Calculated properties

When orthorhombic ordered Ge<sub>0.375</sub>Si<sub>0.625</sub> (Cmm2) (at a pressure of 2 GPa) is calculated with Tersoff (force field), the lowest optical-branch frequency at the BZ center (negative for an imaginary mode) is 172.8 cm-1.
We ran MACE-MPA-0 (machine-learned potential) on tetragonal PbSc<sub>2</sub>ZrO<sub>6</sub> (I-42m) and found that its lowest optical-branch frequency at the BZ center (negative for an imaginary mode) is -258.3 cm-1.
When orthorhombic Pb<sub>2</sub>BiTaO<sub>6</sub> (Pmm2) is calculated with rev-vdW-DF2, the crystallographic density D<sub>x</sub> is 8.816 g/cm³, the average nearest-neighbor distance ⟨d<sub>NN</sub>⟩ is 2.095 angstrom, the lattice constant a is 3.942 angstrom, the lattice constant b is 7.974 angstrom, the lattice parameter c is 5.395 angstrom and the mean bond length between the Bi site and its 5 nearest neighbours is 2.288 angstrom.
When trigonal ordered MoS<sub>0.5</sub>Se<sub>1.5</sub> (P-3m1) (P-3m1 chemical order, 5% hetero-pairs) is calculated with DFT-PBE (remark: doubtful: it includes the strain energy of another functional's geometry), the ΔE<sub>f</sub> is -0.71 eV atom⁻¹.
We ran DFT-PBEsol on trigonal CaMg<sub>2</sub>Sb<sub>2</sub> (P-3m1) (biaxially strained by -0.75% in the (0001) plane) and found that its lattice strain perpendicular to the (0001) planes is 0.503 %.
When B2 NiGa (biaxially strained by -2% in the (110) plane) is calculated with DFT-PBEsol, the crystallographic density D<sub>x</sub> is 9.190 g/cm³, the average nearest-neighbor distance ⟨d<sub>NN</sub>⟩ is 2.438 angstrom, the distance from nickel to the closest atom in its first coordination shell is 2.438 angstrom, the longest center-to-vertex distance in the Ni coordination polyhedron is 2.503 angstrom and the lattice strain perpendicular to the (110) planes is 1.873 %.
When wurtzite ZnO is calculated with HSEsol, the computed VBM–CBM gap is 2.29 eV. As measured, ZnO (P63mc) has a band gap of 3.37 eV (powder, 10 K, photoluminescence).
When B3 AlAs (uniaxially strained by +2.4% along [001], zero transverse strain) is calculated with PBE+D3(BJ), the reciprocal of the direction-averaged inverse hole effective mass is 0.238 m0, the ΔE vs. the undeformed cell is 4.453 meV atom⁻¹ and the applied uniaxial stress (σ > 0 for tension) is 2.575 GPa.
When Ni3Au3Sn2 (R-3m) (+3% biaxial strain in the (10-10) plane, other dimensions held) is calculated with DFT-r2SCAN, the average nearest-neighbor distance ⟨d<sub>NN</sub>⟩ is 2.632 angstrom, the distance from tin to the closest atom in its first coordination shell is 2.539 angstrom and the longest center-to-vertex distance in the Sn coordination polyhedron is 2.990 angstrom.
When rhombohedral ordered In<sub>1.5</sub>Ga<sub>0.5</sub>O<sub>3</sub> (R32) is calculated with DFT-PBEsol, the lattice constant a is 5.392 angstrom, the lattice parameter c is 28.54 angstrom, the crystallographic density D<sub>x</sub> is 7.074 g/cm³, the average nearest-neighbor distance ⟨d<sub>NN</sub>⟩ is 2.053 angstrom, the distance from indium to the closest atom in its first coordination shell is 2.101 angstrom and the longest center-to-vertex distance in the In coordination polyhedron is 2.296 angstrom.
When monoclinic HfVO<sub>4</sub> (Pc) (biaxially strained by -3% in the (001) plane) is calculated with DFT-r2SCAN, the lattice constant a is 4.719 angstrom, the lattice constant b is 4.764 angstrom, the lattice parameter c is 5.459 angstrom, the crystallographic density D<sub>x</sub> is 7.976 g/cm³, the average nearest-neighbor distance ⟨d<sub>NN</sub>⟩ is 1.872 angstrom and the distance from oxygen to the closest atom in its first coordination shell is 1.790 angstrom.
We ran DFT-PBEsol on a 2D form of NbMoSe<sub>3</sub>Te and found that its ΔE<sub>f</sub> is -0.66 eV atom⁻¹.
We ran MACE-MPA-0 (machine-learned potential) on triclinic LiHZnP<sub>2</sub>O<sub>7</sub> (P-1) and found that its isotropic shear modulus μ (Hill approximation) is 27.57 GPa, its Young's modulus (Voigt–Reuss–Hill average) is 71.76 GPa, its ν<sub>VRH</sub> is 0.302, its longitudinal sound velocity v<sub>l</sub> (polycrystalline) is 5.523 km s⁻¹, its speed of sound (shear waves, polycrystal) is 2.944 km s⁻¹ and its Debye temperature Θ<sub>D</sub> from the average sound velocity is 443.6 K.
When monoclinic KLiNb<sub>2</sub>O<sub>6</sub> (C2) is calculated with DFT-r2SCAN (remark: doubtful), the reciprocal of the direction-averaged inverse hole effective mass is 1.776 m0.
When monoclinic LiMnMo<sub>2</sub>O<sub>8</sub> (C2/c) is calculated with DFT-r2SCAN, the largest single-site spin moment (m<sub>max</sub>) is 3.700 Bohr magnetons.
We ran DFT-r2SCAN on Ni2Al (P-3m1) and found that its lattice constant a is 3.979 angstrom, its lattice parameter c is 4.909 angstrom, its crystallographic density D<sub>x</sub> is 7.124 g/cm³, its average nearest-neighbor distance ⟨d<sub>NN</sub>⟩ is 2.403 angstrom, its distance from nickel to the closest atom in its first coordination shell is 2.377 angstrom and its longest center-to-vertex distance in the Ni coordination polyhedron is 2.931 angstrom.